Calculated properties

Crystal  Symmetry  Case  Method  Remark  Computed energy gap [eV]  measured
intermetallic Rh₆CuNiAl₄  #139  (100) biaxial strain, ε = -1.5%  HSE06 hybrid DFT  -  0.00  -
SiGe₅  #44  -  HSEsol  -  0.98  -
BeHg₃S₂Se₂  #42  (001) biaxial strain, ε = +1%  r2SCANh  -  1.08  -
Au2SiS3  Cmc21  -  HSE06 hybrid DFT  -  2.24  -
intermetallic Sc₂HfPt₃  #71  -  HISS  -  0.00  -
ordered In₀.₇₅Ga₀.₂₅P₀.₅As₀.₅  #156  -  PBEsol0  -  1.33  -
RuPt2Li  P4/mmm  -  DFT-LDA  -  0.00  -
In₃Ga₃N₅As  #156  -  rev-vdW-DF2  -  0.00  -
intermetallic Co₂RhNi₃Mg₆  #71  (001) biaxial strain, ε = +2%  vdW-DF-cx  -  0.00  -
NaAuTe  F-43m  -  LDA+SOC  -  0.00  -
pyrite-type TiO2  Pa-3  -  rSCAN  -  1.96  TiO2 (phase not stated): band gap 3.2 eV (pure)
In₂NP  #156  at a pressure of 0.5 GPa  r2SCAN meta-GGA  -  0.00  -
Hf2V3Ni  R-3m  on the lattice of Ta2V3Ni  HSE06 hybrid DFT  -  0.00  -
intermetallic TaAu₂  #194  cell parameters taken from TaRh₂  HISS+SOC  -  0.00  -
Ti3Pt3Pb2Si  P3m1  on the lattice of Ti3Pt3Ge2Si  HSE06 hybrid DFT  -  1.28  -
RaMgPH  #156  -  HSEsol  -  2.60  -
intermetallic VIr₂Zn  #123  (001) biaxial strain, ε = -1%  r2SCAN+rVV10  -  0.00  -
rubidium mercury fluoride RbHgF  #129  cell parameters taken from CsHgF  r2SCAN meta-GGA  -  1.73  -
ordered Hg₀.₅Cd₀.₅S₀.₅Se₀.₅  #186  -  HSE06 hybrid DFT  -  0.74  -
barium calcium ruthenium sulfide Ba₂CaRuS₆  #87  -  HSE06 hybrid DFT  doubtful  1.38  -
HgTe  P3221  -  HSE06 hybrid DFT  -  1.36  HgTe (F-43m): band gap 0 eV (a semimetal, at an unstated temperature)
Cu2GeS3  Imm2  -  WC  -  0.00  Cu2GeS3 (Cc): band gap 1.65 eV (powder, 295 K, quantum-efficiency edge)
vanadium molybdenum tantalum sulfide VMo₂TaS₈  #25  under +1.5% shear between [010] and [100]  DFT-LDA  -  0.00  -
MgIn2SiO6  R-3  -  PBE0  -  4.68  -